DFT results

Within r²SCAN+D3(BJ), a sheet of Sn3Se2S4 (P-1) (1 layer) is found to have an ionization potential of 6.79 eV. ordered Na$_{0.5}$Li$_{0.5}$Cl (P4/mmm, No. 123) was studied in GW (G0W0@PBE), where its calculated bandgap energy equals 8.07 eV. Ni$_2$YSi$_2$ (I4/mmm, No. 139) was studied in DFT-PBE, where its electronic DOS in a window of about ±0.4 eV centered on the Fermi energy equals 0.619 states/eV per atom. A 2D form of SnPbO$_2$ (P4/nmm, No. 129) (4 layers) was studied in PBE+D3(BJ), where its E$_{vac}$ − E$_{CBM}$ equals 2.59 eV. The (010) surface of GeSi2N4 (P21/m) (5.9 Å film) was studied in DFT (LDA), where its ionization potential equals 6.35 eV. Within DFT (LDA), ordered InTe$_{0.5}$Se$_{0.5}$ (Pmn2$_1$, No. 31) (remark: doubtful: it includes the strain energy of another functional's geometry) is found to have a formation enthalpy of -0.39 eV/atom. Carbon incorporated on the arsenic sublattice (site 4 of 5) in Al$_2$B$_3$As$_5$ (Cm, No. 8) (1 in 15) was studied in PBE+D3(BJ) (remark: doubtful: it includes the strain energy of another functional's geometry), where its energy of substitution equals 2.04 eV. A 2D form of ScLaTe$_3$ (P3m1, No. 156) (2 layers) was studied in DFT (LDA) (remark: doubtful), where its E$_{vac}$ − E$_{CBM}$ equals 4.44 eV. Within DFT-PBE, the chalcopyrite CGSe(1 1 0) surface (I$\bar{4}$2d, No. 122) (6.0 Å film) is found to have an ionization potential of 5.32 eV. Within DFT-r2SCAN, aluminum incorporated on the magnesium sublattice in C15b SnCu$_4$Mg (1 in 4) is found to have an energy of substitution of 0.63 eV. Within DFT-r2SCAN, a (1 1 1) slab of nickel disilicide (NiSi$_2$) (Fm$\bar{3}$m, No. 225) (12.4 Å film) is found to have a surface energy per unit area of 1.11 J/m^2. the baddeleyite-type hafnium(IV) oxide(0 1 0) surface (10.4 Å film) was studied in DFT-PBE, where its average nearest-neighbor distance equals 2.038 angstrom, its geometric slab thickness excluding atomic radii equals 9.398 angstrom and its smallest interatomic separation equals 1.921 angstrom. Within PET-OMat-S (machine-learned potential), the (11-20) surface of Si3Ge2Sn (P3m1) (6.0 Å film, hydrogen-capped) is found to have a surface energy γ relative to the bulk crystal and gas-phase H$_2$ of 0.128 J/m^2. CdZn$_5$S$_6$ (P31m, No. 157) was studied in SevenNet-0 (machine-learned potential), where its V/N equals 21.1 Å3/atom. Within DFT-PBE, Br substituting for Te in a sheet of Sb2Se2Te (under +1.5% of biaxial strain in its plane, 1 in 7) (remark: doubtful) is found to have a total magnetization of the cell of 0.248 Bohr magnetons and a maximum local spin moment of 0.009 Bohr magnetons. Within DFT (LDA), antimony incorporated on the germanium sublattice in ordered Ge$_{0.5}$Si$_{2.5}$N$_4$ (R$\bar{3}$m, No. 166) (1 in 4) is found to have a calculated widest band gap in the vicinity of the Fermi level of 2.019 eV and a calculated E$_{LUMO}$ − E$_{HOMO}$ of 0.000 eV. Within DFT-PBE, a neutral sulfur vacancy (site 1 of 2) in ordered ZnS$_{0.5}$Se$_{0.5}$ (P3m1, No. 156) (32-atom cell, from the pure elements) is found to have a ΔE$_f$ of 3.54 eV. Within DFT (LDA), the AuLuGe(11$\bar{2}$0) surface (P6$_3$mc, No. 186) (8.7 Å film) is found to have a calculated bandgap energy of 0.00 eV. Within DFT-r2SCAN, Mo$_2$WSi$_6$ (C222, No. 21) is found to have a V/N of 13.3 Å3/atom. the lithium copper vanadium sulfide Li$_2$CuVS$_4$ (P$\bar{4}$2m, No. 111) was studied in LAK (remark: doubtful: the cell and its end members may not have kept one structure), where its mixing energy relative to Cu$_3$VS$_4$ and Li$_3$VS$_4$ in the P$\bar{4}$3m structure equals -6.117 meV atom⁻¹. A 2D form of SnSb$_2$Te$_4$ (R$\bar{3}$m, No. 166) (2 layers) was studied in DFT (LDA), where its energy of cleavage equals 0.38 J/m^2. Within DFT-PBEsol, the TiCo(1 1 0) surface (Pm$\bar{3}$m, No. 221) (8.3 Å film) (remark: doubtful) is found to have a WF of 4.15 eV. Within MACE-MPA-0 (machine-learned potential), ordered Sn$_{0.5}$Si$_{0.25}$Ge$_{0.25}$O$_2$ (Immm, No. 71) is found to have a G$_{Hill}$ of 113.0 GPa, a modulus of elasticity (Hill average) of 286.3 GPa, a max. Γ phonon freq. (computed cell) of 777.2 cm^-1 and a mixing energy relative to SnGeO$_4$ and SnSiO$_4$ in the Cmmm structure of 2.440 meV atom⁻¹. Experimentally, ZrSi (Cmcm) has a = 3.764, b = 9.917, c = 3.748 Å (diffraction, on the paper's own axes). Within DFT-PBE, β-ZrSi (Cmcm) is found to have a lattice parameter a of 3.779 angstrom, a unit-cell parameter b of 9.961 angstrom and a lattice constant c of 3.765 angstrom. A neutral native antimony interstitial in ordered In$_{0.4}$Al$_{0.6}$As$_{0.8}$Sb$_{0.2}$ (Cm, No. 8) (30-atom cell, from the pure elements) was studied in PET-OMat-S+D3(BJ) (machine-learned potential), where its ΔE$_f$ equals 3.13 eV. ordered Ba$_{0.5}$Sr$_{0.5}$ZrO$_3$ (P4/mmm, No. 123) was studied in rigid-ion Morse (force field), where its V/N equals 14.6 Å3/atom. Within DFT-PBEsol, ordered AgBr$_{0.5}$Cl$_{0.5}$ (P4/mmm, No. 123) (remark: doubtful: it includes the strain energy of another functional's geometry) is found to have a mixing energy relative to AgCl and AgBr in the Fm$\bar{3}$m structure of 5.720 meV atom⁻¹. Within DFT-PBE, a neutral aluminum vacancy in AlGaInP$_3$ (Cm, No. 8) (36-atom cell) (remark: doubtful: the moment doesn't fit the electron count, so bands are partly filled on this k-mesh) is found to have a calculated widest band gap in the vicinity of the Fermi level of 1.218 eV and a calculated E$_{LUMO}$ − E$_{HOMO}$ of 0.000 eV. InSn$_2$SbSe$_5$ (Cm, No. 8) was studied in DFT-PBEsol, where its average bond length from In to its 6 closest atoms equals 2.823 angstrom. Within revPBE+D3, the (11-20) surface of MgZnSe2 (P3m1) (4.1 Å film) is found to have an ionization potential of 6.05 eV. the Ga$_2$CuAgO$_4$(11$\bar{2}$0) surface (P$\bar{6}$m2, No. 187) (6.0 Å film) was studied in DFT-PBEsol, where its average nearest-neighbor distance equals 1.885 angstrom, its geometric slab thickness excluding atomic radii equals 4.669 angstrom and its smallest interatomic separation equals 1.830 angstrom. the CuMnAl$_2$(1 1 0) surface (P4/mmm, No. 123) (4.0 Å film) was studied in DFT-PBE, where its surface energy per unit area equals 1.44 J/m^2.